Crystal & Space group & System & Method & Average volume per atom [Å^3/atom] & experiment \\
\hline
B2 MgAu & - & under an applied pressure of 4 GPa & MACE-MPA-0 (machine-learned potential) & 17.2 & MgAu (Pm-3m) at ambient pressure: volume 17.31 Å³/atom (diffraction) \\
vacancy-ordered double perovskite K$_{2}$PtBr$_{6}$ & Fm-3m, No. 225 & - & PET-OMat-S (machine-learned potential) & 32.8 & volume 30.80 Å³/atom (diffraction) \\